Calculated properties

When 3R-molybdenum diselenide (+2% uniaxial strain along [0001], other dimensions held) is calculated with LDA (VWN), the conduction-band effective mass is 0.58 m₀. In the lab, MoSe2 (1H monolayer, P63/mmc) shows an electron mass of 0.8 m_e (monolayer, temperature dependence of Shubnikov-de Haas oscillation amplitude). When B2 cesium bromide (-2.4% biaxial strain in the (110) plane, other dimensions held) is calculated with EV93, the conduction-band effective mass is 0.54 m₀. We ran r2SCAN+rVV10 on C4H12Cl2CoN20 in P4nc (at 16 GPa) (remark: doubtful) and found that its conduction-band effective mass is 2.51 m₀. When La2Te3 (lanthanum sesquitelluride) in Fddd is calculated with DFT-PBEsol, the conduction-band effective mass is 0.40 m₀. When Hf2SnS5Se in P3m1 (-1.5% biaxial strain in the (0001) plane) is calculated with rev-vdW-DF2 (remark: doubtful: the gap is so narrow that the bands may be inverted), the conduction-band effective mass is 0.45 m₀. We ran DFT-PBEsol on Li3YAs2 in P-3m1 (on the lattice of Li3AcAs2) (remark: doubtful) and found that its conduction-band effective mass is 0.35 m₀. We ran DFT (r2SCAN) on K2Sn4SeS7 in P1 and found that its conduction-band effective mass is 0.78 m₀. When RbMgLiTe2 in I-4m2 is calculated with DFT-PBEsol, the conduction-band effective mass is 0.20 m₀. We ran DFT (LDA) on Ruddlesden-Popper Sr2TiO4 in I4/mmm (+1.5% biaxial strain in the (001) plane, other dimensions held) (remark: doubtful) and found that its conduction-band effective mass is 0.61 m₀. When Zn5SnS5Se in Pm is calculated with DFT-PBEsol, the conduction-band effective mass is 0.35 m₀. We ran hybrid DFT (HSE06) on A-type yttria in P-3m1 (-1% uniaxial strain along [11-20]) and found that its conduction-band effective mass is 0.76 m₀. When Sc2CF2 in R-3m is calculated with HSE06+D3(BJ), the conduction-band effective mass is 0.64 m₀.